We ran LDA on the orthorhombic Si2CGe(100) surface (Pmn2_1) (film thickness 5.0 Å) and found that its computed VBM–CBM gap is 0.00 eV.

We ran SevenNet-0 (machine-learned potential) on the trigonal ZnCd2HgO4(11-20) surface (P3m1) (film thickness 6.9 Å) and found that its surface energy σ is 0.43 J/m^2.

When a neutral As vacancy in orthorhombic Al2InP2As (Imm2) (30-atom host supercell, chemical potentials taken from the elemental phases) is calculated with MACE-MPA-0 (machine-learned potential), the formation energy E_f is 2.15 eV.

We ran MS2 on the monoclinic B4N3P(010) surface (Cm) (film thickness 6.8 Å) and found that its electron affinity is 3.28 eV.

We ran PBE on the orthorhombic CdMg2(001) surface (Cmcm) (film thickness 5.0 Å) and found that its electron work function is 3.83 eV.

When N-site C (site 4 of 4) in alpha-silicon nitride (site fraction 1/16) is calculated with SevenNet-0 (machine-learned potential), the substitutional energy is 3.78 eV.

When Mo-site Mn in monoclinic molybdenum monoboride (C2/c) (site fraction 1/14) is calculated with r2SCAN, the a is 3.155 angstrom, the lattice parameter b is 8.453 angstrom, the c-axis length is 3.076 angstrom, the average bond length at the dopant site (7 nearest neighbors) is 2.317 angstrom and the atomic volume change ΔΩ/Ω0 is -0.744 %.

When bulk In2O3 (rhombohedral (corundum-type), from the matched diffraction card and hexagonal indexing, R-3c) is measured, the optical gap is 3.08 eV (powder, UV-visible absorption). When the (0001) surface of corundum-type In2O3 (R-3c) (7.3 Å film) is calculated with AM05, the computed VBM–CBM gap is 1.74 eV.

We ran LDA on the orthorhombic CuCoSi2(100) surface (Pmn2_1) (film thickness 6.8 Å) and found that its N(E) within ~0.2 eV of EF is 0.548 states/eV per atom.

In the lab, SiO2 (amorphous) shows a mean surface energy of 0.259 J/m² (296 K, heat of solution). When the alpha-cristobalite silica(001) surface (film thickness 8.8 Å) is calculated with Vashishta (force field), the surface energy σ is 0.32 J/m^2.

When tetragonal scheelite bismuth vanadate (I4_1/a) is calculated with PBE, the computed VBM–CBM gap is 2.03 eV.

When monoclinic PtHfSe3Te (Pm) is calculated with optB88-vdW, the N(E) within ~0.4 eV of EF is 0.227 states/eV per atom, the shear modulus (VRH average) is 19.54 GPa, the VRH Young's modulus is 49.37 GPa and the Poisson's ratio from the Hill-averaged bulk and shear moduli is 0.263.

When a sheet of 3R-MoS2 (R3m) (4 layers) is calculated with PBE+D3(BJ), the energy of cleavage is 0.55 J/m^2.

We ran HSE06@PBE on a neutral Si-on-Hf antisite (site 1 of 2) in Hf2GeSiO8 (I-4) (24-atom cell) and found that its computed width of the largest electronic gap close to EF is 4.426 eV and its computed electronic gap between occupied and empty levels is 4.426 eV.

We ran PBEsol on the orthorhombic Pb3SeTe2(001) surface (Immm) (film thickness 6.7 Å) and found that its surface energy σ is 0.50 J/m^2.

We ran PBEsol on tetragonal Hf4N3 (I4/mmm) and found that its a is 4.480 angstrom and its c-axis length is 9.023 angstrom.

We ran rSCAN on tetragonal AlTi4Si3 (I4/mmm) and found that its N(E) within ~0.4 eV of EF is 0.576 states/eV per atom.

When the monoclinic ZnHg3Cd2Te6(010) surface (Cm) (film thickness 6.7 Å) is calculated with MACE-MPA-0 (machine-learned potential), the surface energy σ is 0.12 J/m^2.

We ran PBEsol on a neutral Rb vacancy in CsRbO2 (Imm2) (32-atom cell) and found that its mean outward relaxation of the nearest neighbours around the defect is 0.279 angstrom and its maximum host-atom displacement is 0.348 angstrom.

We ran RPBE on the hexagonal-diamond germanium(11-20) surface (P6_3/mmc) (8.1-Å-thick slab passivated with hydrogen) and found that its IP is 4.52 eV.

We ran PW91 on a sheet of SnHfSeSTe2 and found that its N(E) within ~0.4 eV of EF is 0.260 states/eV per atom.

When a neutral C vacancy (site 2 of 3) in rhombohedral WHf4C5 (R-3m) (30-atom host supercell, chemical potentials taken from the elemental phases) is calculated with PBE (remark: doubtful: it includes the strain energy of another functional's geometry), the formation energy E_f is 1.44 eV.

We ran PBE+D3(BJ) on monoclinic HfSTe (P2_1/m) and found that its N(E) within ~0.4 eV of EF is 0.161 states/eV per atom.

We ran LDA on the (11-20) surface of InAlBi2 (R-3m) (4.3 Å film) and found that its computed VBM–CBM gap is 0.18 eV.